* tetragonal double perovskite Ba₂YTaO₆: DFT (r2SCAN) calculated smallest direct gap 4.100 eV; vs expt.: Ba2YTaO6 (Fm-3m): band gap = 4.6 eV (powder, diffuse reflectance)
* Mg₃SnS₂Te₂ (space group P3m1, trigonal), at 6 GPa: hybrid DFT (HSE06) calculated smallest direct gap 1.582 eV